DFT results

According to HSE, ZrS2 (P21/m) (on the lattice of CmS2) has a D(E) averaged from about 0.4 eV below to about 0.4 eV above EF of 0.218 states/eV per atom.
As measured, CaMoO4 (I41/a) has a volume of 12.99 Å³/atom (298 K, diffraction). At the GGA-PBEsol level, scheelite-type CaMoO4 (I41/a) shows an average volume per atom of 12.8 Å³/atom.
At the GW (G0W0 from HSE06) level, ordered InP0.875Sb0.125 (#115) shows a calculated Eg (direct) of 1.076 eV.
According to r²SCAN+rVV10, Ag1 W2 (#69) has a D(E) averaged from about 0.2 eV below to about 0.2 eV above EF of 0.655 states/eV per atom and an avg. Fermi velocity vF of 5.427 10⁵ m/s.
According to SevenNet-0 (machine-learned potential), Nb1 O4 Sc1 (#15) has a Debye temperature from elastic wave velocities of 483.5 K.
At the MS-PBEl level, Fe2 S2 Tl1 (#139) shows a D(E) averaged from about 0.2 eV below to about 0.2 eV above EF of 0.363 states/eV per atom.
At the HISS level, H3 K1 Pt1 (#194) shows a calculated electronic band gap of 0.00 eV.
At the WC level, Co1 Cu1 Ni1 W1 (#216) (lattice parameters set to WRhCoCu values) (remark: doubtful) shows a D(E) averaged from about 0.2 eV below to about 0.2 eV above EF of 0.906 states/eV per atom and a maximum site-projected spin moment of 0.900 μB.
According to r²SCAN, ordered HfGe0.5Si0.5O4 (#10) has a mass density of 7.725 g/cm³, a mean nearest-neighbor separation of 1.886 Å, a lattice parameter a of 4.578 Å, a unit-cell edge length b of 2.999 Å, a c-axis length of 9.171 Å and a conventional unit-cell parameter β of 91.52 deg.
According to r²SCAN, Ge1 Rh8 (#139) (ε_biax = +3% in the (110) plane) has a D(E) averaged from about 0.2 eV below to about 0.2 eV above EF of 1.351 states/eV per atom and a ⟨σ∥⟩ (tension positive) of 5.672 GPa.
According to TM, CoNiAgCu (Pmm2) (+1% uniaxial strain along [001]) has a magnetization M of 0.53 μB per atom.
According to SevenNet-l3i5 (machine-learned potential), Ge1 Ni3 Pd3 Si5 (#99) (remark: doubtful: it relaxed to a cell whose proportions differ from the given one's by over 8%) has a formation energy per atom of -0.40 eV atom⁻¹.
According to r²SCAN, Co1 Ir7 Ru4 (#5) (uniaxial strain ε = -2.4% along [010]) has a D(E) averaged from about 0.4 eV below to about 0.4 eV above EF of 0.935 states/eV per atom, a strain energy per atom of 15.85 meV atom⁻¹ and a uniaxial tensile stress (negative in compression) of -15.94 GPa.
According to RPA@r²SCAN, Ge1 Li1 Pd1 Sc1 (#129) has a configurational energy (F-43m ordering taken as zero) of 269.5 meV atom⁻¹.
At the EAM (force field) level, Co1 Ni3 Pd1 (#44) (uniaxial strain ε = +2.4% along [001]) shows an average volume per atom of 11.9 Å³/atom.
According to r²SCAN+D3(BJ), F6 N1 O2 Pt1 (#65) (uniaxial strain ε = +1.6% along [010]) has a magnetization M of 0.10 μB per atom.
According to r²SCAN, Nb1 Ti5 (#38) has a lattice parameter a of 4.440 Å, a unit-cell edge length b of 3.252 Å, a c-axis length of 14.50 Å, a mass density of 5.270 g/cm³ and a mean nearest-neighbor separation of 2.802 Å.
According to PET-OMat-S (machine-learned potential), Ga2 In1 Pt8 Ti2 Zn3 (#139) (remark: without LO-TO splitting) has a highest optical phonon frequency at Γ of 254 cm^-1.
At the r²SCAN level, La1 Mn1 Si2 Ti1 (#119) (remark: doubtful) shows a formation energy per atom of -0.67 eV atom⁻¹.
At the r²SCAN level, Cd1 Pb2 Sn1 Te4 (#66) (uniaxial strain ε = +0.8% along [100]) shows a maximum distance from Sn to its first-shell neighbors of 3.196 Å and an average transverse strain of -0.244 %.
At the SevenNet-0 (machine-learned potential) level, Ba2GaAgO4 (P4/mmm) shows an average volume per atom of 17.3 Å³/atom.
At the HSE level, Cl6 Sn1 Zn1 (#148) shows an average volume per atom of 23.6 Å³/atom.
According to HSE, Cu2In5GaP4S4 (I-42m) has a lattice parameter a of 5.708 Å, a c-axis length of 22.47 Å, a mass density of 4.641 g/cm³ and a mean nearest-neighbor separation of 2.411 Å.
According to GGA-PBEsol, In1 K2 O4 Sc1 (#187) has an average volume per atom of 14.0 Å³/atom.
According to HSEsol, Cu1 Fe1 Si1 (#63) has a calculated electronic band gap of 0.00 eV.
At the HSE level, Au2NiSn (R3m) shows an average volume per atom of 18.3 Å³/atom.
At the r²SCAN level, In2Ga3NSb4 (R3m) shows a lattice parameter a of 4.278 Å, a c-axis length of 52.81 Å, a mass density of 5.592 g/cm³ and a mean nearest-neighbor separation of 2.517 Å.
According to GGA-PBEsol, Ba1 O8 Pb5 Zr1 (#71) has a formation energy per atom of -1.72 eV atom⁻¹.
At the r²SCAN level, B2 Ni3 Pd2 (#12) shows a mass density of 9.447 g/cm³, a mean nearest-neighbor separation of 2.073 Å, a lattice parameter a of 8.301 Å, a unit-cell edge length b of 2.940 Å, a c-axis length of 6.465 Å and a conventional unit-cell parameter β of 113.8 deg.
At the PET-OMat-S (machine-learned potential) level, Ir4 Ni5 Ru1 (#156) shows an isotropic shear modulus μ (Hill approximation) of 102.2 GPa, a Hill Young's modulus EH of 270.1 GPa, a C11 of 436.1 GPa, a C12 of 181.7 GPa, a C13 of 161.1 GPa and a C33 of 390.2 GPa.
At the rev-vdW-DF2 level, Pt2 S8 V1 Zr1 (#156) (under 1.5 GPa) shows a D(E) averaged from about 0.4 eV below to about 0.4 eV above EF of 0.314 states/eV per atom, a spin polarization around the Fermi energy of 57.56 % and a maximum site-projected spin moment of 1.215 μB.
According to HSE, Te4 Ti3 (#148) (ε_biax = +1% in the (0001) plane) has an average volume per atom of 28.3 Å³/atom.